Ca5Ge3 (space group I4/mcm) by r²SCAN => volume 27.4 Å^3/atom [observed: volume 27.69 Å³/atom (diffraction)]
Nb7B4C4 (space group Immm) by r²SCAN => volume 10.9 Å^3/atom [observed: volume 10.91 Å³/atom (diffraction)]
LiMn2Al8 (space group Cm) by r²SCAN => volume 14.8 Å^3/atom
SrLi4N2 (space group I41/amd) by r²SCAN => volume 13.8 Å^3/atom
Co5TiSc4 (space group P4/mmm) by r²SCAN => volume 15.0 Å^3/atom
Ga8BeZn15O16N8 (space group P1) by B3LYP => volume 11.9 Å^3/atom
Ca24Hf3RuO32 (space group Pm-3m) by PBE0 => volume 14.3 Å^3/atom
Au3Te6Se4 (space group P-1) by r2SCAN+rVV10 => volume 27.6 Å^3/atom
YIrGa3 (space group Pm-3m) by r²SCAN => volume 17.4 Å^3/atom
CoMn3P4 (space group Pm) by r²SCAN => volume 12.1 Å^3/atom
hexagonal antiperovskite Ba3SbN by r²SCAN => volume 33.3 Å^3/atom
CrVO4-type InPO4 by r2SCAN+rVV10 => volume 12.0 Å^3/atom [observed: volume 11.75 Å³/atom (diffraction)]
NiPr5Sb2 (space group Pbam) by r2SCAN+rVV10 => volume 29.7 Å^3/atom
BiGeTe3 (space group P-31m) by r2SCAN+rVV10 => volume 34.2 Å^3/atom
ZrCu3Se3 (space group R-3) by r2SCAN+rVV10 => volume 18.3 Å^3/atom
WMn31N32 (space group I4/mmm) by r²SCAN => volume 9.3 Å^3/atom